Calculated properties

Task: estimate the r2SCAN meta-GGA result for CsYSeTe (No. 160).
Answer: wavenumber of the lowest-lying optical phonon at the Brillouin zone centre (negative if imaginary) 51.38 cm⁻¹, lattice thermal conductivity at 300 K, averaged over x, y and z 1.897 W m-1 K-1, lattice thermal conductivity perpendicular to the c axis at 300 K 2.285 W m-1 K-1, lattice thermal conductivity κ_L along c at 300 K 1.119 W m-1 K-1 and κ_l,avg (300 K, no isotope scattering) 1.904 W m-1 K-1

Q: What does evGW0@r2SCAN give for ordered Cd₀.₂₅Hg₀.₂₅Zn₀.₅S (No. 8)?
A: The calculated band gap is 2.19 eV.

Task: estimate the r2SCAN meta-GGA result for monoclinic silver carbonate.
Answer: mean nearest-neighbour distance of O 1.287 Å

Task: estimate the r2SCAN meta-GGA result for SrPtZnAl₂ (No. 107).
Answer: lattice parameter a 4.281 Å, c-axis length 11.06 Å, crystal density 6.587 g/cm³ and average distance from each atom to its closest neighbor 2.678 Å

Task: estimate the DFT (PBEsol) result for FePt2Ni (P4/mmm) (-0.5% biaxial strain in the (001) plane).
Answer: total magnetic moment per atom 1.17 μ_B/atom

Task: estimate the DFT (PBEsol) result for wurtzite H₄NF (under 9 GPa pressure) (remark: without LO-TO splitting).
Answer: ω_max(Γ) 3204 cm⁻¹
When H4NF (P63mc) at ambient pressure is measured, the highest zone-centre phonon is 2876 cm⁻¹ (powder, Raman spectroscopy).

Q: What does r2SCAN meta-GGA give for Na₂AgBr₃ (No. 71)?
A: The average volume per atom is 25.5 A^3/atom.

Q: What does B3LYP+SOC give for FrPbF3 (R3c)?
A: The average volume per atom is 24.2 A^3/atom.